DFT results

Calculations on CuAl2PN4 (space group I-42m) with r2SCAN, from the elastic constants yield a longitudinal elastic wave velocity of the polycrystalline aggregate of 9.42 km s⁻¹, a polycrystalline transverse sound velocity of 5.29 km s⁻¹ and a ΘD (elastic) of 806 K.
Calculations on Mg3SiTe (space group P4/nmm) with r2SCAN, from the elastic constants yield a longitudinal elastic wave velocity of the polycrystalline aggregate of 3.88 km s⁻¹, a polycrystalline transverse sound velocity of 2.44 km s⁻¹ and a ΘD (elastic) of 242 K.
Calculations on C14 ZrAl2 (space group P63/mmc) with r2SCAN, from the elastic constants yield a longitudinal elastic wave velocity of the polycrystalline aggregate of 7.46 km s⁻¹, a polycrystalline transverse sound velocity of 4.66 km s⁻¹ and a ΘD (elastic) of 588 K.
Calculations on NiO2 (space group R-3m) with r2SCAN+U, from the elastic constants yield a longitudinal elastic wave velocity of the polycrystalline aggregate of 4.99 km s⁻¹, a polycrystalline transverse sound velocity of 2.95 km s⁻¹ and a ΘD (elastic) of 251 K.
Calculations on PuCm2O5 (space group R-3m) with PBEsol, from the elastic constants yield a longitudinal elastic wave velocity of the polycrystalline aggregate of 4.37 km s⁻¹, a polycrystalline transverse sound velocity of 2.20 km s⁻¹ and a ΘD (elastic) of 302 K.
Calculations on Tl2CdSnSe4 (space group I-42m) with r2SCAN+rVV10, from the elastic constants yield a longitudinal elastic wave velocity of the polycrystalline aggregate of 2.69 km s⁻¹, a polycrystalline transverse sound velocity of 1.46 km s⁻¹ and a ΘD (elastic) of 158 K.
Calculations on cubic ZrN with r2SCAN, from the elastic constants yield a longitudinal elastic wave velocity of the polycrystalline aggregate of 8.08 km s⁻¹, a polycrystalline transverse sound velocity of 4.65 km s⁻¹ and a ΘD (elastic) of 666 K. As measured, it has a Debye temperature of 515 K (B1, calorimetric, computed per mole of metal atoms only, low-temperature specific heat).
With r2SCAN, from the elastic constants, we obtain for SrTa2O6 (space group P4/mmm) a longitudinal elastic wave velocity of the polycrystalline aggregate of 6.92 km s⁻¹, a polycrystalline transverse sound velocity of 3.71 km s⁻¹ and a ΘD (elastic) of 505 K.
With r2SCAN, from the elastic constants, we obtain for double perovskite Ba2ScTaO6 (space group Fm-3m) a longitudinal elastic wave velocity of the polycrystalline aggregate of 6.51 km s⁻¹, a polycrystalline transverse sound velocity of 3.81 km s⁻¹ and a ΘD (elastic) of 522 K.
Calculations on NbAl2RbO6 (space group P-31m) with r2SCAN+rVV10, from the elastic constants yield a longitudinal elastic wave velocity of the polycrystalline aggregate of 5.44 km s⁻¹, a polycrystalline transverse sound velocity of 2.83 km s⁻¹ and a ΘD (elastic) of 224 K.
With r2SCAN+rVV10, from the elastic constants, we obtain for BaBeSi2Te6 (space group P1) a longitudinal elastic wave velocity of the polycrystalline aggregate of 2.99 km s⁻¹, a polycrystalline transverse sound velocity of 1.64 km s⁻¹ and a ΘD (elastic) of 169 K.
Calculations on TlScZrS6 (space group C2/m) with r2SCAN+rVV10, from the elastic constants yield a longitudinal elastic wave velocity of the polycrystalline aggregate of 4.45 km s⁻¹, a polycrystalline transverse sound velocity of 2.48 km s⁻¹ and a ΘD (elastic) of 290 K.
With r2SCAN+rVV10, from the elastic constants, we obtain for GaBeKAs2 (space group I-4m2) a longitudinal elastic wave velocity of the polycrystalline aggregate of 4.06 km s⁻¹, a polycrystalline transverse sound velocity of 2.25 km s⁻¹ and a ΘD (elastic) of 255 K.
With r2SCAN, from the elastic constants, we obtain for ordered K0.5Li0.5NO3 (space group R-3) a longitudinal elastic wave velocity of the polycrystalline aggregate of 4.57 km s⁻¹, a polycrystalline transverse sound velocity of 2.41 km s⁻¹ and a ΘD (elastic) of 328 K.
With r2SCAN, from the elastic constants, we obtain for AlLaSrO4 (space group I4mm) a longitudinal elastic wave velocity of the polycrystalline aggregate of 6.88 km s⁻¹, a polycrystalline transverse sound velocity of 3.89 km s⁻¹ and a ΘD (elastic) of 552 K.
With r2SCAN, from the elastic constants, we obtain for GdSbO4 (space group I41/a) a longitudinal elastic wave velocity of the polycrystalline aggregate of 5.09 km s⁻¹, a polycrystalline transverse sound velocity of 2.26 km s⁻¹ and a ΘD (elastic) of 311 K.
With r2SCAN, from the elastic constants, we obtain for Zn2CuK3As3 (space group P-62m) a longitudinal elastic wave velocity of the polycrystalline aggregate of 4.16 km s⁻¹, a polycrystalline transverse sound velocity of 2.37 km s⁻¹ and a ΘD (elastic) of 258 K.
Calculations on NiAs-type TiSb (space group P6_3/mmc) with PBE, from the elastic constants yield a longitudinal elastic wave velocity of the polycrystalline aggregate of 4.87 km s⁻¹, a polycrystalline transverse sound velocity of 2.66 km s⁻¹ and a ΘD (elastic) of 302 K.
With r2SCAN, from the elastic constants, we obtain for NaClF2 (space group P3_121) a longitudinal elastic wave velocity of the polycrystalline aggregate of 3.55 km s⁻¹, a polycrystalline transverse sound velocity of 1.52 km s⁻¹ and a ΘD (elastic) of 187 K.
Calculations on CsNaCo4As4 (space group P4/mmm) with PBEsol, from the elastic constants yield a longitudinal elastic wave velocity of the polycrystalline aggregate of 3.96 km s⁻¹, a polycrystalline transverse sound velocity of 2.25 km s⁻¹ and a ΘD (elastic) of 273 K.
With r2SCAN+rVV10, from the elastic constants, we obtain for Bi2AgRbSe4 (space group R-3m) a longitudinal elastic wave velocity of the polycrystalline aggregate of 3.21 km s⁻¹, a polycrystalline transverse sound velocity of 1.54 km s⁻¹ and a ΘD (elastic) of 170 K.
Calculations on CsICl2 (space group R-3m) with r2SCAN+rVV10, from the elastic constants yield a longitudinal elastic wave velocity of the polycrystalline aggregate of 2.62 km s⁻¹, a polycrystalline transverse sound velocity of 1.47 km s⁻¹ and a ΘD (elastic) of 148 K.
With PBEsol, from the elastic constants, we obtain for ZrSrGeO5 (space group C2/c) a longitudinal elastic wave velocity of the polycrystalline aggregate of 5.73 km s⁻¹, a polycrystalline transverse sound velocity of 3.01 km s⁻¹ and a ΘD (elastic) of 399 K.
With PBE, from the elastic constants, we obtain for Zn2ThLiSi2 (space group P-3m1) a longitudinal elastic wave velocity of the polycrystalline aggregate of 4.66 km s⁻¹, a polycrystalline transverse sound velocity of 2.65 km s⁻¹ and a ΘD (elastic) of 328 K.
Calculations on SnCuTh (space group I4_1md) with PBE, from the elastic constants yield a longitudinal elastic wave velocity of the polycrystalline aggregate of 3.99 km s⁻¹, a polycrystalline transverse sound velocity of 2.15 km s⁻¹ and a ΘD (elastic) of 247 K.
With PBEsol, from the elastic constants, we obtain for NbTaN (space group Pca2_1) a longitudinal elastic wave velocity of the polycrystalline aggregate of 6.39 km s⁻¹, a polycrystalline transverse sound velocity of 3.57 km s⁻¹ and a ΘD (elastic) of 501 K.
With PBEsol, from the elastic constants, we obtain for RbCsSe (space group P4/nmm) a longitudinal elastic wave velocity of the polycrystalline aggregate of 2.49 km s⁻¹, a polycrystalline transverse sound velocity of 1.30 km s⁻¹ and a ΘD (elastic) of 122 K.
Calculations on xenotime YPO4 (space group I41/amd) with r2SCAN, from the elastic constants yield a longitudinal elastic wave velocity of the polycrystalline aggregate of 7.46 km s⁻¹, a polycrystalline transverse sound velocity of 3.92 km s⁻¹ and a ΘD (elastic) of 555 K.
With r2SCAN, from the elastic constants, we obtain for stannite Cu2ZnGeS4 (space group I-42m) a longitudinal elastic wave velocity of the polycrystalline aggregate of 5.49 km s⁻¹, a polycrystalline transverse sound velocity of 2.90 km s⁻¹ and a ΘD (elastic) of 361 K. When Cu2ZnGeS4 (I-42m) is measured, the Debye temperature is 340 K (polycrystal, from elastic constants, from ultrasonic pulse-echo speeds of sound).
With PBEsol, from the elastic constants, we obtain for CrLuB4 (space group Cmmm) a longitudinal elastic wave velocity of the polycrystalline aggregate of 8.00 km s⁻¹, a polycrystalline transverse sound velocity of 5.19 km s⁻¹ and a ΘD (elastic) of 809 K.
Calculations on YLi2NaP2 (space group P-3m1) with PBEsol, from the elastic constants yield a longitudinal elastic wave velocity of the polycrystalline aggregate of 6.08 km s⁻¹, a polycrystalline transverse sound velocity of 3.95 km s⁻¹ and a ΘD (elastic) of 491 K.
Calculations on Ga8CoV (space group Pm-3m) with r2SCAN, from the elastic constants yield a longitudinal elastic wave velocity of the polycrystalline aggregate of 5.41 km s⁻¹, a polycrystalline transverse sound velocity of 3.21 km s⁻¹ and a ΘD (elastic) of 408 K.